Simulation summary

Formula  Space group  Case  Theory  Result  experimental value
ilmenite-type MgGeO3  R-3  -  r²SCAN  calculated band gap 4.8 eV  MgGeO3 (Pbca): optical gap 5.68 eV (polycrystal, 295 K, diffuse reflectance)
MgCd2Se3 (magnesium cadmium selenide)  Imm2, #44  (010) surface plane, 19.2 Å thick film  PBEsol+D3(BJ)  ionization potential (IP) 6.0 eV  -
Ca2Au4Ga3Sn  C222  -  HSE  DOS near EF (about ±0.4 eV) 0.333 states/eV per atom  -
La2Ni3ZnSi4 (lanthanum nickel zinc silicide)  P-4m2, #115  neutral Si_i, 30-atom simulation cell  HSE  DOS near EF (about ±0.4 eV) 0.261 states/eV per atom  -